DFT results

When PbSi7 (P3m1) is calculated with r²SCAN, the lowest optical phonon at the zone centre (negative if imaginary) is 49.21 cm⁻¹.

When Sn5GeSi4C2 (Cm) (-1% isotropic strain within the (001) plane) is calculated with PET-MAD-S 1.6 (machine-learned potential), the lowest optical phonon at the zone centre (negative if imaginary) is 62.90 cm⁻¹.

We ran PBEsol on BaSrAgBi (F-43m) (+1.5% isotropic strain within the (111) plane) and found that its lowest optical phonon at the zone centre (negative if imaginary) is 46.79 cm⁻¹.

We ran MACE-MPA-0 (machine-learned potential) on Cs2Sb2SeTe3 (P1) and found that its lowest optical phonon at the zone centre (negative if imaginary) is 20.52 cm⁻¹.

When WAs2 (C2/m) (-0.5% biaxial strain in the (001) plane) is calculated with CHGNet 0.3.0 (machine-learned potential), the lowest optical phonon at the zone centre (negative if imaginary) is 72.37 cm⁻¹.

When In3Al2P4Sb (R3m) is calculated with r²SCAN, the lowest optical phonon at the zone centre (negative if imaginary) is 30.70 cm⁻¹.

When BaFeAsO6 (P312) is calculated with PBEsol (remark: not the ground state), the lowest optical phonon at the zone centre (negative if imaginary) is 94.24 cm⁻¹.

We ran r²SCAN on WNi4 (I4/m) (-2% [100] uniaxial strain) and found that its lowest optical phonon at the zone centre (negative if imaginary) is 180.0 cm⁻¹.

We ran HSE06 on Zr2As (I4/mmm) (at 8 GPa) and found that its lowest optical phonon at the zone centre (negative if imaginary) is 102.5 cm⁻¹.

When CdZn4S5 (R3m) (on the lattice of CdZn4Se5) is calculated with PET-OMAD-S (machine-learned potential), the lowest optical phonon at the zone centre (negative if imaginary) is 42.23 cm⁻¹.

When VNIBr3 (P-1) (keeping the VNICl3 lattice) is calculated with HSE06+D3(BJ), the lowest optical phonon at the zone centre (negative if imaginary) is 43.78 cm⁻¹.

We ran PBEsol on YHfN2 (R-3m) and found that its lowest optical phonon at the zone centre (negative if imaginary) is 141.5 cm⁻¹, its resistivity from phonons at 300 K (in the basal plane) is 11.15 μΩ cm, its resistivity from phonons at 300 K (along c) is 10.02 μΩ cm, its electron-phonon coupling constant λ is 0.400 and its electrons' mean free path at 300 K is 11.15 nm.

When BaSrCa2As2O (I4mm) (keeping the BaSrCa2Sb2O lattice) is calculated with MACE-MPA-0 (machine-learned potential), the lowest optical phonon at the zone centre (negative if imaginary) is 63.69 cm⁻¹.

When Lu4SnC2Sb (P-6m2) (on the lattice of Sc4SnC2Sb) is calculated with PET-OMAD-S (machine-learned potential), the lowest optical phonon at the zone centre (negative if imaginary) is 49.61 cm⁻¹.

We ran r²SCAN on WRu2Ni (I4/mmm) and found that its lowest optical phonon at the zone centre (negative if imaginary) is 129.3 cm⁻¹.

We ran r²SCAN on stannite Cu2ZnGeTe4 and found that its lowest optical phonon at the zone centre (negative if imaginary) is 55.30 cm⁻¹, its mean lattice thermal conductivity at 300 K is 10.17 W/(m K), its lattice thermal conductivity across the c axis at 300 K is 10.73 W/(m K), its lattice thermal conductivity along the c axis at 300 K is 9.045 W/(m K) and its mean lattice thermal conductivity at 300 K with a single isotope of each element is 10.44 W/(m K). When Cu2ZnGeTe4 (I-42m) is measured, the thermal conductivity is 3.8 W/(m K) (295 K, less the electrons' part, room-temperature lattice conductivity).

When Lu2BiAsO8 (C2) is calculated with PBEsol, the lowest optical phonon at the zone centre (negative if imaginary) is 69.77 cm⁻¹, the mean electronic relative permittivity is 5.350 and the long-wavelength refractive index (mean over directions) is 2.313.

When BiAg2GaS4 (I-4) is calculated with HSE12s, the lowest optical phonon at the zone centre (negative if imaginary) is 31.10 cm⁻¹.

When BaAgAuF6 (C2) is calculated with vdW-DF-C09, the lowest optical phonon at the zone centre (negative if imaginary) is 56.23 cm⁻¹.

We ran PBEsol on Mg2Si2P3Sb (C2) (keeping the Mg2Si2P3As lattice) and found that its lowest optical phonon at the zone centre (negative if imaginary) is 69.54 cm⁻¹.

We ran PBEsol on CdZn7Se2Te6 (Pmm2) (+0.8% isotropic strain within the (010) plane) and found that its lowest optical phonon at the zone centre (negative if imaginary) is 31.15 cm⁻¹.

When Na2H2ClF3 (Pm) (+1.5% isotropic strain within the (001) plane) is calculated with PBEsol, the lowest optical phonon at the zone centre (negative if imaginary) is 58.92 cm⁻¹.

We ran PBEsol on AgCuIn4 (P4/mmm) and found that its lowest optical phonon at the zone centre (negative if imaginary) is 69.51 cm⁻¹.

When ScTiMn4 (F-43m) is calculated with r²SCAN (remark: doubtful), the lowest optical phonon at the zone centre (negative if imaginary) is -58.12 cm⁻¹.